Calculated properties

[GW (G0W0 from PBE)] half-Heusler titanium cobalt antimonide (F-43m), -1.2% biaxial strain in the (111) plane: theoretical band gap = 1.38 eV
[HSE06@PBE] ordered Ge₀.₅Si₀.₅O₂ (C2), on the lattice of SnSiO4: theoretical band gap = 6.00 eV
[PBEsol] Ag₂PdSn (F-43m): theoretical band gap = 0.00 eV
[r2SCAN] InAuS3 (C2/c): theoretical band gap = 0.66 eV
[AM05] CaCdSn (P-62m): theoretical band gap = 0.00 eV
[PBEsol] cubic tin monophosphide, +4.5% uniaxial strain along [001], other dimensions held: theoretical band gap = 0.00 eV
[LAK] ordered Mg₀.₅Zn₀.₅ (Pm-3m), on the lattice of AgZn: theoretical band gap = 0.00 eV; vs measured: unstrained Mg0.5Zn0.5 (phase not stated): band gap 0 eV (metallic, no gap)
[HSE06] TiPtSi (Pnma), +1.6% biaxial strain in the (001) plane: theoretical band gap = 0.23 eV
[PBE] KRbMn₂F₆ (Fm-3m), +2.25% biaxial strain in the (001) plane, other dimensions held: theoretical band gap = 2.53 eV
[GW (G0W0 from PBE)] ordered Ga₀.₅Al₀.₅N (P3m1), +1.6% biaxial strain in the (0001) plane: theoretical band gap = 4.05 eV
[HSE06] PbMg3S4 (R3m): theoretical band gap = 2.25 eV
[HSE06@PBE] KLiBi2O6 (R32), -3% uniaxial strain along [1-100]: theoretical band gap = 0.83 eV
[r2SCAN] Na₂Mn₂AsP (P4mm) (remark: not the ground state): theoretical band gap = 0.00 eV
[PBE0] InAl₅P₆ (P3m1), on the lattice of InAl5As6: theoretical band gap = 2.79 eV
[HSE06] Ti₂MoS₂Se₄ (P3m1): theoretical band gap = 0.00 eV
[PBEsol] InGaSe3, sheet, -1% uniaxial strain in its plane, at right angles to a shortest lattice vector: theoretical band gap = 0.38 eV
[HSE06@PBE] Cs₄CdPb₃Br₁₂ (Im-3m): theoretical band gap = 2.18 eV
[LDA] NbVWS₈ (Cm), at 3 GPa: theoretical band gap = 0.00 eV
[PBEsol] ferroelectric LiTaO3 (R3c), +2.4% biaxial strain in the (0001) plane: theoretical band gap = 3.71 eV; vs measured: unstrained LiTaO3 (R3c): band gap 4.7 eV
[PBE] Hf₃SnSe₂S₆, 2D form: theoretical band gap = 0.00 eV
[TPSS] MgCdZn₂O₄ (P3m1), P3m1 order with 30% unlike pairs: theoretical band gap = 0.50 eV
[HSE03] ordered PtS₀.₇₅Se₁.₂₅ (P3m1): theoretical band gap = 0.00 eV
[TPSS] B2 MgAg (Pm-3m), +1.5% biaxial strain in the (001) plane: theoretical band gap = 0.00 eV; vs measured: unstrained MgAg (Pm-3m): band gap 0 eV (metallic, no gap)
[PBE] HfZr₂N₃ (Immm), +2% biaxial strain in the (100) plane: theoretical band gap = 0.00 eV
[GLLB-SC] Ti₅SiN₈ (F-43m), on the lattice of Ge5SiN8: theoretical band gap = 1.39 eV
[HSE06] Zn₂GeHfO₆ (R3): theoretical band gap = 4.62 eV
[PBEsol] TaVO₅ (P2/m), on the lattice of TaNbO5 (remark: doubtful: the gap is so narrow that the bands may be crossed or inverted): theoretical band gap = 0.10 eV
[PBEsol] ordered W₀.₅Mo₀.₅ (Imma), +1.2% uniaxial strain along [010]: theoretical band gap = 0.00 eV
[r²SCANh] Sr2HfPbO6 (P4/m): theoretical band gap = 2.73 eV
[PBEsol] TiPd₂Hg (Fm-3m), on the lattice of TiPd2Zn: theoretical band gap = 0.00 eV
[PBE] Cr2OSeBr2 (Pmm2), on the lattice of Cr2OSBr2: theoretical band gap = 0.27 eV
[LDA] ordered Cd₀.₅Zn₀.₅Se (P3m1), on the lattice of CdZnS2: theoretical band gap = 0.90 eV; vs measured: unstrained Cd0.5Zn0.5Se (alloy, F-43m): band gap 2.1 eV (experimental value quoted from Adachi's 2009 compilation)